Simulation summary

Compound  Symmetry  System  Functional  Remark  Result  expt.
AsO<sub>6</sub>SrV  P312, no. 149  with the lattice vectors of BaVAsO<sub>6</sub>  LC-ωPBE  -  calculated min. direct gap 8.555 eV  -
LaInHgS3  Cmcm  -1% uniaxial strain along [100]  DFT (r2SCAN)  -  calculated min. direct gap 1.264 eV  -
AgCd<sub>2</sub>InSe<sub>4</sub>  Cm, no. 8  -  DFT (r2SCAN)  -  calculated min. direct gap 0.169 eV  -
Cd<sub>5</sub>OTe<sub>4</sub>  I-4m2, no. 119  [001] axis strained by -3.6%, remaining dimensions unchanged  hybrid DFT (HSE06)  -  calculated min. direct gap 1.479 eV  -
CO<sub>6</sub>Si<sub>2</sub>  C2, no. 5  (001)-plane biaxial strain: +1%  DFT (PBEsol)  -  calculated min. direct gap 6.219 eV  -
Bi<sub>2</sub>PbSe<sub>2</sub>Te<sub>2</sub>  P2/m, no. 10  uniaxial [100] strain of +3%  N12-SX  -  calculated min. direct gap 0.850 eV  -
ClCs<sub>2</sub>I<sub>3</sub>Pb  Immm, no. 71  -  hybrid DFT (HSE06)  -  calculated min. direct gap 2.587 eV; hole effective mass (harmonic mean over directions) 0.314 mₑ  -
C<sub>3</sub>S<sub>8</sub>  P-1, no. 2  at 4.5 GPa  HISS  -  calculated min. direct gap 2.721 eV  -
wolframite-type GaO<sub>4</sub>Ta  -  (001)-plane biaxial strain: +1%  r2SCANh  -  calculated min. direct gap 5.172 eV  -
O<sub>4</sub>PtSn  Cmmm, no. 65  -  DFT (r2SCAN)  -  calculated min. direct gap 0.160 eV  -
AgLiNa<sub>2</sub>O<sub>2</sub>  I4/mmm, no. 139  -  hybrid DFT (HSE06)  -  calculated min. direct gap 3.726 eV  -
CdZn2S3  P3m1  -  GW (G₀W₀@PBE)  -  calculated min. direct gap 2.424 eV  -
ordered Sb<sub>2</sub>S<sub>0.5</sub>Se<sub>0.5</sub>Te<sub>2</sub>  Cm, no. 8  -  HSEsol  -  calculated min. direct gap 0.671 eV  -
C<sub>4</sub>H<sub>12</sub>Ag<sub>2</sub>N<sub>4</sub>O<sub>8</sub>Pt  P2<sub>1</sub>/c, no. 14  at 0.5 GPa  DD-RSH-CAM  -  calculated min. direct gap 5.192 eV  -
C<sub>4</sub>H<sub>4</sub>N<sub>8</sub>  P2<sub>1</sub>/c, no. 14  -  r2SCAN+D4  -  calculated min. direct gap 2.610 eV  -
PbS<sub>3</sub>Se<sub>2</sub>Zn<sub>4</sub>  R3m, no. 160  -  hybrid DFT (HSE06)  -  calculated min. direct gap 2.010 eV; hole effective mass (harmonic mean over directions) 0.503 mₑ  -
A-type Y2O3  P-3m1  -3.6% uniaxial strain along [1-100], other dimensions held  DFT (r2SCAN)  -  calculated min. direct gap 5.307 eV  unstrained Y2O3 (cubic, Ia-3): band gap 5.6 eV
Br<sub>3</sub>KYb  Pm-3m, no. 221  (111)-plane biaxial strain: -0.75%  hybrid DFT (HSE06)  4f levels left out  calculated min. direct gap 5.351 eV; hole effective mass (harmonic mean over directions) 1.321 mₑ; strain energy per atom 0.394 meV per atom; mean in-plane stress (negative in compression) -0.229 GPa  -
Cd<sub>2</sub>MgTe<sub>3</sub>  C2, no. 5  +3% [100]/[010] shear strain  DFT (r2SCAN)  -  calculated min. direct gap 1.291 eV  -
P<sub>2</sub>Se<sub>6</sub>Sn<sub>3</sub>  P-3, no. 147  with the lattice vectors of Sn<sub>3</sub>As<sub>2</sub>Se<sub>6</sub>  hybrid DFT (HSE06)  -  calculated min. direct gap 1.247 eV  -
Sr2Ta2O7  Cmc21  +2% biaxial strain in the (001) plane  M06-SX  -  calculated min. direct gap 4.877 eV  unstrained Sr2Ta2O7 (Cmcm): band gap 4.6 eV
CaSSeZn  R3m, no. 160  -  DFT (r2SCAN)  -  calculated min. direct gap 2.217 eV  -
C<sub>4</sub>H<sub>10</sub>NO<sub>5</sub>Re  Pca2<sub>1</sub>, no. 29  -  HSEsol+SOC  -  calculated min. direct gap 5.297 eV  -
GeC2N4  Pn-3m  -  DFT (PBEsol)  -  calculated min. direct gap 4.556 eV  -